Simulation summary

Crystal	Space group	Case	Method	Remark	Result	measured
InZnNi6	P-6m2, #187	ferromagnetically ordered	optPBE-vdW	-	mean density of states in a window of roughly ±0.2 eV centred on EF 1.148 states/eV per atom; degree of spin polarisation around EF -52.28 %; largest local spin magnetic moment μ_spin 0.296 Bohr magnetons	-
Bi5SeS4	Immm, #71	-	r2SCAN	-	average volume per atom 25.8 Å³/atom	-
Pb4Sc2Y	Immm, #71	-	PBEsol	-	E_form -0.29 eV atom⁻¹	-
CH3SiNO	Pnma, #62	-	HSE06+D3(BJ)	doubtful: it includes the strain energy of another functional's geometry	E_form -0.32 eV atom⁻¹	-
α-NbO2	-	-	MACE-MPA-0 (machine-learned potential)	-	average volume per atom 12.2 Å³/atom	volume = 11.72 Å³/atom (diffraction)
ZrAl2BaO6	P21/c, #14	pressurized to 2.5 GPa	PBEsol	-	average volume per atom 13.3 Å³/atom	-
In2MoNaF6	P4/mmm, #123	P4/mmm configuration, 33% heteroatomic pairs	PBEsol	-	largest local spin magnetic moment μ_spin 2.453 Bohr magnetons; ΔE relative to the Fm-3m configuration 73.20 meV per atom	-
ZnPt4Hf2Mg	R-3m, #166	ε_[0001] = +2.4%, uniaxial	r2SCAN+SOC	-	mean density of states in a window of roughly ±0.2 eV centred on EF 0.463 states/eV per atom; total energy per atom referenced to zero strain 3.874 meV per atom; uniaxial stress σ (positive in tension) 2.762 GPa	-